First-principles data

At the SevenNet-0 (machine-learned potential) level, As3GaIn3Sb (Amm2, no. 38) (remark: without LO-TO splitting) shows a highest Γ-point phonon frequency of 192 1/cm.

According to SevenNet-0 (machine-learned potential), NbO4Ti (I-4m2, no. 119) (-1% uniaxial strain parallel to [001]) (remark: without LO-TO splitting) has a highest Γ-point phonon frequency of 461 1/cm.

When CaF4Zn (I41/a) is measured, the highest zone-centre phonon is 474 cm⁻¹ (scheelite, single crystal, 300 K, Raman scattering). According to PBEsol, scheelite-type CaF4Zn (remark: without LO-TO splitting) has a highest Γ-point phonon frequency of 471 1/cm.

According to r2SCAN, stannite Cu2HgSe4Sn (I-42m, no. 121) (+1.5% uniaxial deformation along [110], cell otherwise fixed) (remark: without LO-TO splitting) has a highest Γ-point phonon frequency of 224 1/cm.

According to r2SCAN, Mg2CdZn2S5 (I-4m2) (remark: without LO-TO splitting) has a highest Γ-point phonon frequency of 396 1/cm.

According to r2SCAN, Hf3MgO4 (Pm-3m, no. 221) (at the lattice parameters of MgHf3N4) (remark: without LO-TO splitting) has a highest Γ-point phonon frequency of 407 1/cm.

According to PET-OMat-S (machine-learned potential), Be4CdHgS6 (P3m1, no. 156) (remark: without LO-TO splitting) has a highest Γ-point phonon frequency of 629 1/cm.

According to r2SCAN, AlAsNSc (R3m, no. 160) (at the lattice parameters of GaAlNAs) (remark: without LO-TO splitting) has a highest Γ-point phonon frequency of 751 1/cm.

Measurements on unstrained ZnAl2O4 (Fd-3m) find a highest zone-centre phonon of 758 cm⁻¹ (single crystal, Raman). According to r²SCAN+D3(BJ)-ATM, zinc aluminate spinel (Fd-3m, no. 227) (-3% biaxial strain parallel to (110)) (remark: without LO-TO splitting) has a highest Γ-point phonon frequency of 824 1/cm.

At the MACE-MPA-0 (machine-learned potential) level, AlGa5P4Sb2 (Pmm2, no. 25) (ε_biax = +1.5% in the (001) plane, all other strains zero) (remark: without LO-TO splitting) shows a highest Γ-point phonon frequency of 377 1/cm.

At the r²SCAN+rVV10 level, NiSe4Te (P-1, no. 2) (remark: without LO-TO splitting) shows a highest Γ-point phonon frequency of 255 1/cm.

According to PET-OMat-S (machine-learned potential), Ru5Ta (Cmmm, no. 65) (at the lattice parameters of TaNi5) (remark: without LO-TO splitting) has a highest Γ-point phonon frequency of 331 1/cm.